Calculated properties

| compound | symmetry | system | theory | result | experiment |
|---|---|---|---|---|---|
| CaBiI | P2₁/m | - | r2SCAN+rVV10 | ρ_calc 6.41 g cm⁻³; E_coh per atom 3.27 eV/atom; N(EF) 0.084 per eV per atom | - |
| NbS2Cl2 | C2/m | temperature: 300 | Boltzmann equation in PET-MAD, on a structure that the potential relaxed and DFT didn't | κC/(κP + κC) at room temperature (phonon BTE, ML potential) 2 %; fraction of the scattering of heat-carrying phonons arising from four-phonon (4ph) processes at room temperature in a Boltzmann transport calculation with a machine learning interatomic potential (MLIP) 6 %; phonon mean free path at 50% cumulative lattice thermal conductivity at room temperature (BTE, machine-learning potential) 43.7 nm | - |
| 2H-LiTaSe₂ | P6₃/mmc | carriers: electrons | PBEsol, with HSE06's band energies | percentage of n-type resistivity due to acoustic-phonon scattering, rounded to the nearest 5% 20 %; DOS effective mass m*d of electrons with HSE06 band energies 1.54 m_e | - |
| Ca3SnS4 | Pm-3m | - | r2SCAN | electron effective mass 0.24 m_e | - |
| γ-CuI | F-43m | - | r2SCAN | mean atomic volume 27.3 A^3/atom | volume = 29.08 Å³/atom (diffraction) |
| GaGe₂Br₄F₃ | P6̄m2 | - | HSE06 | theoretical Eg 0.42 eV | - |
| sodalite-type LaB₃C₃ | - | - | r2SCAN | mean atomic volume 8.5 A^3/atom | - |
| Sc₂Zn₅ | P4/mbm | - | r2SCAN+rVV10 | ρ_calc 5.40 g cm⁻³; energy above the lowest-energy combination of other phases 290 meV atom⁻¹; E_coh per atom 2.50 eV/atom; N(EF) 0.66 per eV per atom | - |
| NaHg2AlBr6 | P1 | gap: HSE06 | the Bethe-Salpeter equation (on r2SCAN's bands, from HSE06's gap) | excitation energy of the lowest bright exciton (using the HSE06 band gap) 2.96 eV | - |
| TaNCl | P2₁/m | wavelength: 633, thickness: 10 | r2SCAN | flat-surface absorptance averaged over the solar spectrum 70 %; T_vis (daylight, 10 nm thick film) 56 %; width of the spectral range with hyperbolic behavior 0.65 eV; polarised reflectance contrast ΔR at 633 nm 30 points | - |
| ThB2C | Pmma | - | r2SCAN | ρ_calc 8.89 g cm⁻³; energy above the lowest-energy combination of other phases 11 meV atom⁻¹; E_coh per atom 7.06 eV/atom; N(EF) 0.18 per eV per atom | - |
| Sb₂(AsO₄)(PO₄) | P1̄ | - | r2SCAN | effective hole mass mh* along the direction of largest mass 3.64 m_e; VB1–VB2 splitting at the VBM 0.03 eV; minimum energy separation to the next conduction band for states near the CBM 0.05 eV; larger of the average electron and hole effective masses 1.84 m_e; ⟨m*⟩(heavier carrier)/⟨m*⟩(lighter carrier) 1.60 | - |